Calculated properties

HfZrTi2Pd2 in No. 99 was studied in SevenNet-0 (machine-learned potential), where its volume equals 18.3 Å^3/atom.
Within r2SCAN, Mn5B3 in I4/mcm is found to have a volume of 9.1 Å^3/atom.
Within PET-MAD-S 1.6+D3(BJ) (machine-learned potential), C10H8N2 in No. 14 (4.5 GPa) is found to have a volume of 8.2 Å^3/atom. In the lab, C10H8N2 (P21/c) at ambient pressure shows a volume of 10.67 Å³/atom (100 K, diffraction).
YSc2P3 in No. 139 was studied in vdW-DF-cx, where its volume equals 19.7 Å^3/atom.
Within PBEsol, CaCoF5 in No. 12 is found to have a volume of 14.5 Å^3/atom.
Within rVV10, C7H6ClNO2 in No. 2 (6 GPa) is found to have a volume of 8.4 Å^3/atom. In experiments on C7H6ClNO2 (P-1) at ambient pressure, the volume is 10.99 Å³/atom (293 K, diffraction).
Ta2MoWPt2Al10 in No. 42 (5 GPa) was studied in vdW-DF2, where its volume equals 15.7 Å^3/atom.
Within r2SCAN, Lu6Se5 in No. 12 is found to have a volume of 23.2 Å^3/atom.
Within HSE06, Ag3LaGa2O6 in No. 12 (uniaxially strained by -1% along [100]) is found to have a volume of 14.0 Å^3/atom.
B2 TiPd in No. 221 (2.5 GPa) was studied in MEAM (force field), where its volume equals 15.4 Å^3/atom. Measurements on TiPd (Pm-3m) at ambient pressure find a volume of 16.08 Å³/atom (diffraction).
In4AlP4As in No. 160 was studied in SG4, where its volume equals 24.7 Å^3/atom.
Cs2MgSnTe4 in No. 121 was studied in r2SCAN, where its volume equals 40.3 Å^3/atom.
Within BEEF-vdW, In2Te3 in No. 36 (+1% equibiaxial strain in (001)) is found to have a volume of 37.8 Å^3/atom. In experiments on unstrained In2Te3 (F-43m), the volume is 35.18 Å³/atom (diffraction).
Within PET-OMat-S+D3(BJ) (machine-learned potential), HfTiS4 in No. 164 is found to have a volume of 19.9 Å^3/atom.
Pb2CdBeS4 in No. 156 was studied in HSE06, where its volume equals 26.3 Å^3/atom.
C24H18N6 in No. 2 was studied in PET-OMat-S+D3(BJ) (machine-learned potential), where its volume equals 10.1 Å^3/atom. When C24H18N6 (P-1) is measured, the volume is 10.20 Å³/atom (298 K, diffraction).